Calculated properties

r²SCAN+rVV10 predicts that InAlSiTe<sub>4</sub> (I222) has a volume of 33.0 Å³/atom. Measurements on AgInO2 (R-3m) find a volume of 14.63 Å³/atom (diffraction). r2SCAN meta-GGA gives 3R-silver indium oxide a volume of 14.8 Å³/atom. r²SCAN+rVV10 predicts that LiHfSnP<sub>3</sub> (P-3m1) has a volume of 21.1 Å³/atom. r2SCAN meta-GGA gives YSe<sub>2</sub> (yttrium diselenide) (Immm) a volume of 25.8 Å³/atom. r2SCAN meta-GGA gives HfTi<sub>2</sub>TaNbC<sub>5</sub> (Imm2) a volume of 11.1 Å³/atom. Experiment gives SiO2 (P3221) a volume of 13.03 Å³/atom (diffraction). r2SCAN meta-GGA gives CHA-type silicon dioxide a volume of 22.0 Å³/atom. r²SCAN+rVV10 predicts that Mg7Hg8ReSe8S8 (R3m) has a volume of 25.6 Å³/atom. r²SCAN+D4 predicts that Lu<sub>2</sub>Te<sub>3</sub> (lutetium(III) telluride) (C2/m) has a volume of 33.1 Å³/atom. r2SCAN meta-GGA gives Sc<sub>3</sub>HfN<sub>4</sub> (Cmmm) a volume of 11.4 Å³/atom. r²SCAN+rVV10 gives CuHg<sub>2</sub>AlSe<sub>4</sub> (I-4) a volume of 24.8 Å³/atom. r²SCAN+rVV10 predicts that Ta43Se7S10 (C2/m) has a volume of 17.6 Å³/atom. r²SCAN+rVV10 predicts that NbNiTe<sub>2</sub> (Pmna) has a volume of 22.8 Å³/atom. r2SCAN meta-GGA predicts that Cd<sub>2</sub>Cr<sub>3</sub>IrS<sub>8</sub> (C2/m) has a volume of 19.2 Å³/atom. In experiments on VMoO5 (P4/n), the volume is 13.30 Å³/atom (diffraction). r²SCAN+U predicts that VMoO<sub>5</sub> (vanadyl molybdate) (P4/n) has a volume of 13.4 Å³/atom. r2SCAN meta-GGA gives trigonal AgTi$_{2}$N (#164) a volume of 13.6 Å³/atom. r2SCAN meta-GGA gives half-Heusler ScPtSb a volume of 21.4 Å³/atom. r2SCAN meta-GGA gives Ti3TaW2C6 (P63mc) a volume of 10.3 Å³/atom. As measured, SrCaSi (Pnma) has a volume of 30.63 Å³/atom (diffraction). r²SCAN+rVV10 gives SrCaSi (Pnma) a volume of 29.9 Å³/atom. r²SCAN+rVV10 gives Mg4Ga6Se13 (I-43m) a volume of 28.5 Å³/atom. r²SCAN+rVV10 gives Be<sub>4</sub>ON<sub>2</sub> (Fd-3m) a volume of 6.9 Å³/atom. r2SCAN meta-GGA gives LiVMoO<sub>6</sub> (P2/m) a volume of 11.7 Å³/atom. r2SCAN meta-GGA gives MgPd<sub>2</sub>Pb<sub>2</sub> (P-3m1) a volume of 21.6 Å³/atom. r2SCAN meta-GGA predicts that Ag<sub>2</sub>CuPSe<sub>4</sub> (I-4) has a volume of 23.3 Å³/atom. r2SCAN meta-GGA gives TaNb<sub>3</sub>Co<sub>2</sub>Si<sub>4</sub> (Pmm2) a volume of 14.0 Å³/atom.